silica in Imma was studied in HSE06 hybrid DFT, where its computed min. direct gap equals 7.17 eV and its computed E_g (with SOC) equals 7.17 eV. Experimentally, SiO2 (P42/mnm) has an optical gap of 8.75 eV (single crystal, 290 K, optical absorption threshold). Experimentally, SiO2 (phase not stated) has a band gap of 8.6 eV.